vdW-DF run on intermetallic Li3In2Bi2 (C2/m, No. 12) finished: volume = 26.9 Å3/atom
PBE run on Li2HfMoO6 (C2), -0.8% biaxial strain in the (010) plane finished: volume = 12.4 Å3/atom
PBE+D3(BJ) run on Br2 Cl2 Cu1 Sc1 (Cm, No. 8) finished: volume = 24.6 Å3/atom
PBE run on intermetallic RuCo5Ni (Cm, No. 8), -1.2% uniaxial strain parallel to [010] finished: volume = 11.3 Å3/atom
rev-vdW-DF2 run on ordered MoSe0.5Te1.5 (P3m1, No. 156), biaxially strained by -1.2% in the (0001) plane finished: volume = 23.6 Å3/atom
SevenNet-l3i5 (machine-learned potential) run on titanium niobium nitride (Ti3NbN4) (Pm-3m, No. 221) finished: volume = 10.0 Å3/atom
PBE run on copper gallium selenide (CuGaSe2) (I4_1/amd, No. 141) finished: volume = 18.8 Å3/atom; vs experiment: CuGaSe2 (I-42d): volume = 21.76 Å³/atom (293 K, diffraction)
PBE+D3(BJ) run on W4S5Te3 (Pm), at 4 GPa finished: volume = 18.7 Å3/atom
optB88-vdW run on WMoTe4 (Cc) finished: volume = 26.9 Å3/atom
SevenNet-l3i5 (machine-learned potential) run on lead tin fluoride (PbSnF4) (R-3m, No. 166) finished: volume = 17.3 Å3/atom
PBEsol run on niobium zirconium carbide (NbZrC2) (P4/mmm, No. 123) finished: volume = 11.8 Å3/atom
optB88-vdW run on elpasolite Cs2NaLaCl6 (Fm-3m, No. 225) finished: volume = 32.9 Å3/atom
PET-MAD-S 1.6 (machine-learned potential) run on YBCO (YBa2Cu3O7), +2% uniaxial strain along [100] finished: volume = 13.3 Å3/atom; vs experiment: unstrained YBa2Cu3O7 (Pmmm): volume = 13.24 Å³/atom (diffraction)
PBEsol run on titanium ruthenium oxide (TiRuO3) (R3c, No. 161) finished: volume = 10.0 Å3/atom
PBEsol run on ordered LiTa0.5Nb0.5O3 (Fm-3m, No. 225) finished: volume = 12.1 Å3/atom
BLYP run on LiF (Fm-3m) finished: volume = 8.8 Å3/atom; vs experiment: volume = 8.17 Å³/atom (diffraction)